| crystal | space group | case | theory | remark | result | experiment |
|---|---|---|---|---|---|---|
| ZrNCl | R-3m, no. 166 | nanosheet, 1-layer slab | r2SCAN+rVV10 | - | IP 6.93 eV | - |
| FeCoSi4 | R-3m, no. 166 | - | GGA-PBEsol | - | a 3.780 angstrom; lattice constant c 18.49 angstrom; crystal density 4.945 g/cc; mean NN distance 2.312 angstrom; minimum interatomic distance 2.312 angstrom | - |
| Pb6Sn4SeS3Te6 | C2, no. 5 | - | DFT-LDA | - | computed energy band gap 0.00 eV | - |
| InGaPAs | Cm | (010) surface, 6.2 Å film | r²SCAN | - | computed direct gap E_g,dir 1.335 eV | - |
| In2GaAl2As5 | Cm, no. 8 | (010) slab, 4.2 Å thick film | GGA-PBE | - | electron affinity 3.62 eV | - |
| SnGe3SSe3 | Pm, no. 6 | neutral Ge vacancy (next to 1 S and 2 Se), 32-atom supercell, referenced to the pure elements | r2SCAN+rVV10 | - | energy of formation 1.45 eV | - |
| L12 FeNi3 | - | (111) slab, 6.0 Å thick film | GGA-PBEsol | doubtful | spin polarization near E_F -59.41 % | - |
| LaNiSnH2 | P63/mmc | - | GGA-PBE | - | electronic DOS in a window of about ±0.2 eV centered on the Fermi energy 0.380 states/eV per atom | - |
| InGaMgO4 | R3m | Sn substituting for In, 1 in 4 | r2SCAN+rVV10 | doubtful: it includes the strain energy of another functional's geometry | energy of substitution 1.33 eV | - |
| GeSiN2O | Cm | - | vdW-DF-C09 | - | computed width of the largest electronic gap close to E_F 3.381 eV; computed energy gap between occupied and unoccupied states 3.381 eV | - |
| Sb2S3 | P-3m1 | sheet, 2 layers | PBE+D3(BJ) | - | computed direct gap E_g,dir 0.577 eV | bulk Sb2S3 (Pnma): smallest direct gap = 1.72 eV (single crystal, direct, optical absorption) |
| HfZr2NbTi4Si8 | Pmm2, no. 25 | - | GGA-PBE | doubtful: the cell and its end members may not have kept one structure | ΔH_mix relative to Zr3NbTi4Si8 (Pmm2) and Hf3NbTi4Si8 (Pmm2) 0.917 meV per atom | - |
| SiSn | P-6m2, no. 187 | (0001) slab, H-passivated thin film, t = 21.1 Å | GGA-PBE | - | E_surf with the bulk solid and H2 molecules as reference states 0.420 J/m² | - |
| SrCaCu3O5 | Imm2, no. 44 | - | WC | doubtful | electronic DOS in a window of about ±0.4 eV centered on the Fermi energy 0.412 states/eV per atom | - |
| TaNbO5 | P2/m, no. 10 | - | GGA-PBE | - | atomic volume 17.8 Å3/atom | - |
| MoWS4 | P-6m2, no. 187 | - | r2SCAN+D3(BJ) | - | computed width of the largest electronic gap close to E_F 0.982 eV; computed energy gap between occupied and unoccupied states 0.982 eV | MoWS4 (alloy, P63/mmc): band gap = 1.4 eV (photoluminescence at ambient conditions) |
| CdSe | - | (10-10) surface slab, ~15 Å thick, outermost Se replaced by S | PBE0@PBE | - | computed direct gap E_g,dir 2.569 eV | - |
| SrMg2 Laves phase | - | (10-10) slab, 16.8 Å thick film | GGA-PBE | - | electronic DOS in a window of about ±0.2 eV centered on the Fermi energy 0.826 states/eV per atom | - |
| MgZn2Se3 | P3m1, no. 156 | B at the Zn position (site 2 of 2), 1-in-8 replacement | r²SCAN | doubtful: the moment doesn't fit the electron count, so bands are partly filled on this k-mesh | M_tot per cell 0.665 μB; largest atomic spin magnetic moment 0.145 μB | - |
| Ni2AlAs | Pmc21, no. 26 | (010) slab, 5.6 Å thick film | GGA-PBE | - | WF 4.61 eV | - |
| β-Ga2O3 | C2/m, no. 12 | (100) slab, 6.0 Å thick film | revPBE | doubtful: it includes the strain energy of another functional's geometry | surface energy 0.33 J/m² | - |
| NiTiCl6 | R3, no. 146 | nanosheet, 1-layer slab | GGA-PBEsol | - | electron affinity 5.62 eV | - |
| Cd2SnO4 | - | (010) surface slab, ~10 Å thick | PBEsol+U | - | electron affinity 5.26 eV | - |
| ZrSnSe4 | C2/m, no. 12 | nanosheet, 1-layer slab | PBE+D3(BJ) | - | electronic DOS in a window of about ±0.2 eV centered on the Fermi energy 0.204 states/eV per atom | - |
| SnGe3 | Pmn21 | (100) surface, 8.4 Å film, hydrogen-capped | DFT-LDA | - | IP 4.80 eV | - |
| SrAl4 | I4/mmm, no. 139 | Ge at the Al position (4-fold site), 1-in-20 replacement | GGA-PBE | - | electronic DOS in a window of about ±0.4 eV centered on the Fermi energy 0.291 states/eV per atom | - |
| zinc-blende SiGe | F-43m, no. 216 | (110) slab, H-passivated thin film, t = 5.9 Å | r²SCAN | - | electron affinity 3.07 eV | - |
| fluorite CeO2 | - | (111) slab, 12.5 Å thick film | MACE-MPA-0 (machine-learned potential) | - | surface energy 0.58 J/m² | CeO2 (Fm-3m): mean surface energy = 1.16 J/m² (surface enthalpy, anhydrous surface, averaged over facets, calorimetry on nanoparticles) |
| 3R-NbS2 | R3m, no. 160 | nanosheet, 2 layers thick | r2SCAN+D3(BJ) | - | WF 6.25 eV | - |
| zinc-blende ZnS | F-43m, no. 216 | (110) slab, 7.7 Å thick film | GGA-PBE | - | electron affinity 3.69 eV | electron affinity = 3.8 eV ((110) face, photoemission ionisation energy minus band gap) |
| ZrN | P63/mmc | (10-10) surface, 8.3 Å film | GGA-PBE | - | WF 3.42 eV | ZrN (Fm-3m): work function = 3.9 eV |
| Sr2ZnWO6 | P21/c | (010) surface, 8.4 Å film | GGA-PBE | - | electron affinity 3.46 eV | - |